Calculated properties

* Ni₈Al₃B [P422]: DFT-PBEsol mean atomic volume 11.1 Å³/atom
* AgCuS [P6₃/mmc], lattice fixed to that of NaCuS: PET-OMat-S (machine-learned potential) (remark: without LO-TO splitting) ω_max(Γ) 236 1/cm
* D022 VNi₃ [I4/mmm], (001) biaxial strain, ε = -1.5%: DFT-PBEsol mean atomic volume 10.6 Å³/atom; vs experimental value: unstrained VNi3 (I4/mmm): volume 11.14 Å³/atom (diffraction)
* orthorhombic MgSiN₂, [100] axis strained uniaxially by -2.4%: DFT-PBEsol static k value 8.8; vs experimental value: unstrained MgSiN2 (Pna21): static permittivity 9.5 (powder)
* Sc₄Pd₄Ag₃Au [Imm2]: PET-MAD-S 1.6 (machine-learned potential) compression modulus 103 GPa
* SrAl₂O₄ [Pnma], under 2.5 GPa: DFT-PBEsol (remark: without LO-TO splitting) ω_max(Γ) 758 1/cm
* AgBiO₃ [C2/m]: DFT (LDA) formation enthalpy -0.82 eV per atom
* Mg₂Al₃GaO₈ [Cm]: DFT (r2SCAN) static k value 15.8
* ordered Mg₀.₅Zn₀.₅Te [I-42d], (110) biaxial strain, ε = +0.5%: DFT (r2SCAN) (remark: without LO-TO splitting) ω_max(Γ) 258 1/cm
* SrZrP₂O₈ [P-3m1]: DFT (LDA) directional harmonic mean hole mass ⟨1/mh*⟩⁻¹ 2.229 mₑ, polycrystalline shear modulus in the Voigt-Reuss-Hill approximation 46.20 GPa, aggregate Young's modulus Y (VRH) 117.7 GPa, C11 185.9 GPa, C12 88.04 GPa
* Zr₂Fe₂Sn [Cmmm]: DFT-PBEsol net magnetization 0.32 μ_B/atom
* YCu [P63/mmc]: MACE-MPA-0 (machine-learned potential) mean atomic volume 23.1 Å³/atom
* AgIn5S8 [P-42m]: PET-MAD-S 1.6 (machine-learned potential) formation enthalpy -0.71 eV per atom
* BaSeBr [Immm]: DFT (r2SCAN) static k value 6.9
* ZrSnPtSe6 [Cm]: HSE06+D3(BJ) (remark: doubtful) electron band mass 0.60 mₑ
* Al₆GaN₃As₄ [R3m]: DFT (r2SCAN) density 3.988 g/cm3, mean nearest-neighbour (NN) spacing 2.124 Å, lattice parameter a 3.615 Å, c-axis length 63.28 Å, average N-site bond length (4 nearest neighbors) 2.087 Å
* IrNiCu [I4mm], at 5 GPa: hybrid DFT (HSE06) calculated E_gap 0.00 eV
* LaAgSeTe [R-3m]: r²SCAN+SOC directional harmonic mean hole mass ⟨1/mh*⟩⁻¹ 0.546 mₑ
* Cr6O [P-31m]: DFT (r2SCAN) minimum optical phonon frequency ω_min at the Γ point (imaginary modes negative) 81.08 1/cm
* Ba₂Ni₃S₅ [Cmmm]: MACE-MPA-0 (machine-learned potential) (remark: without LO-TO splitting) ω_max(Γ) 340 1/cm
* BaPbHf₂O₆ [Imm2]: MACE-MPA-0+D3(BJ) (machine-learned potential) formation enthalpy -3.21 eV per atom
* Heusler LuCu2In [Fm-3m]: PET-OMat-S (machine-learned potential) mean atomic volume 17.4 Å³/atom; vs experimental value: volume 17.24 Å³/atom (diffraction)
* Ag₃NiAl₄ [P4/mmm]: DFT (r2SCAN) density 6.724 g/cm3, mean nearest-neighbour (NN) spacing 2.688 Å, lattice parameter a 2.907 Å, c-axis length 14.33 Å, average Ni-site bond length (8 nearest neighbors) 2.477 Å
* MgYNiCu [F-43m]: DFT (r2SCAN) calculated E_gap 0.00 eV
* Au₂CdI₄ [I-42m]: LDA+SOC minimum optical phonon frequency ω_min at the Γ point (imaginary modes negative) 25.87 1/cm
* HfZr₃S₃Se₅ [P3m1]: HSE06+D3(BJ) compression modulus 44 GPa
* γ-MoC, (10-10) biaxial strain, ε = +2%: v2-sregTM calculated E_gap 0.00 eV; vs experimental value: unstrained MoC (phase not stated): band gap 0 eV (a metal, no gap)
* SrPd₂Ga [R-3m]: MACE-MPA-0 (machine-learned potential) (remark: without LO-TO splitting) ω_max(Γ) 179 1/cm
* BiInF₄ [C2/c]: DFT-PBEsol directional harmonic mean hole mass ⟨1/mh*⟩⁻¹ 1.071 mₑ, polycrystalline shear modulus in the Voigt-Reuss-Hill approximation 10.87 GPa, aggregate Young's modulus Y (VRH) 25.11 GPa, VRH Poisson's ratio 0.155, isotropic aggregate VP 2.182 km/s
* Al4NP3 [Amm2]: GFN1-xTB (tight binding) compression modulus 72 GPa
* MgCd₂HgS₄ [Pm], [001] axis strained uniaxially by -1.2%: DFT (r2SCAN) (remark: without LO-TO splitting) ω_max(Γ) 340 1/cm
* In₃GaTeSe₂S [Pm]: DFT (r2SCAN) static k value 17.1